Calculated properties

GGA-PBEsol run on LaNi₂P₂ (space group I4/mmm, #139), keeping the ZrNi₂P₂ lattice finished: density of states within about 0.2 eV of the Fermi level = 0.291 states/eV per atom
LDA run on YScPdPt (space group Amm2, #38) (remark: doubtful: it includes the strain energy of another functional's geometry) finished: formation energy = -1.03 eV per atom
HSE06 run on Ag₅Pd (space group R32, #155) finished: density of states within about 0.2 eV of the Fermi level = 0.232 states/eV per atom
PET-OMat-S (machine-learned potential) run on LuMo₅ (space group P4/mmm, #123) finished: lowest optical phonon at the zone centre (negative if imaginary) = 70.75 cm⁻¹
r2SCAN+D3(BJ)-ATM run on 2H-TaS₂, +1.5% uniaxial deformation along [112̄0] finished: calculated band gap = 0.00 eV
GGA-PBEsol run on C49 TiSi2 (space group Cmcm), -2% biaxial strain in the (100) plane finished: volume = 13.5 Å³ per atom [observed: unstrained TiSi2 (Fddd): volume = 14.14 Å³/atom (diffraction)]
SevenNet-0 (machine-learned potential) run on BaTiAs2O8 (space group P-3) finished: elastic constant C44 = 24.97 GPa, Poisson's ratio (Hill average) = 0.239, longitudinal speed of sound in a polycrystal = 4.215 km/s, transverse speed of sound in a polycrystal = 2.469 km/s, elastic Debye temperature = 329.2 K
MACE-MPA-0 (machine-learned potential) run on NaCaLaBr₆ (space group P3, #143) (remark: without LO-TO splitting) finished: highest zone-center phonon frequency = 142 cm⁻¹